First-principles data

* MnAlF6 (P-1, no. 2): r²SCAN+U theoretical least direct gap 1.78 eV
* BaGaP2N5 (P212121, no. 19): HSE theoretical least direct gap 4.98 eV
* LaSbSiO6 (P312): HSE theoretical least direct gap 5.97 eV
* calcium indate (CaIn2O4) (Fd-3m, no. 227): HSE theoretical least direct gap 3.57 eV, theoretical band gap with spin-orbit coupling 3.56 eV; vs observed: CaIn2O4 (orthorhombic, Pnma): band gap = 3.88 eV (powder, diffuse reflectance)
* MgW6O12 (R-3, no. 148): HSE theoretical least direct gap 2.17 eV, theoretical band gap with spin-orbit coupling 2.16 eV
* ottemannite tin sesquisulfide: HSE06+D3 theoretical least direct gap 1.11 eV, theoretical band gap with spin-orbit coupling 1.05 eV, density 4.97 g/cm³, energy above competing phases 2 meV/atom; vs observed: band gap = 1.1 eV (single crystal, 300 K, indirect, XPS and IPES), density = 4.806 g/cm³ (ottemannite, calculated from X-ray cell)
* YBi3Te6 (R-3m, no. 166): HSE theoretical least direct gap 1.33 eV
* Ba2CeTcO6 (Fm-3m, no. 225): GGA-PBEsol theoretical least direct gap 0.46 eV
* InSbSe3 (Pnma, no. 62): HSE06+D3 theoretical least direct gap 1.69 eV, theoretical band gap with spin-orbit coupling 1.42 eV, density 6.16 g/cm³, energy above competing phases -12 meV/atom; vs observed: band gap = 0.92 eV (optical measurement); InSbSe3 (α, orthorhombic): density = 6.07 g/cm³
* KAsP2O7 (C2/c, no. 15): HSE theoretical least direct gap 6.30 eV, theoretical band gap with spin-orbit coupling 6.23 eV
* beta-PrZnPO (R-3m): r²SCAN (remark: 4f levels left out) theoretical least direct gap 1.49 eV
* BaSrSn2Ge2Sb2As2 (P42): HSE theoretical least direct gap 0.55 eV, density 5.42 g/cm³, energy above competing phases 69 meV/atom
* KMgHF2 (P2/m, no. 10): HSE theoretical least direct gap 6.65 eV
* PbReO3F3 (R3, no. 146): HSE theoretical least direct gap 5.07 eV, theoretical band gap with spin-orbit coupling 4.67 eV
* KCuS (Cmcm, no. 63): HSE theoretical least direct gap 2.67 eV
* terbium orthoborate (TbBO3) (R-3c, no. 167): HSE (remark: 4f levels left out) theoretical least direct gap 6.97 eV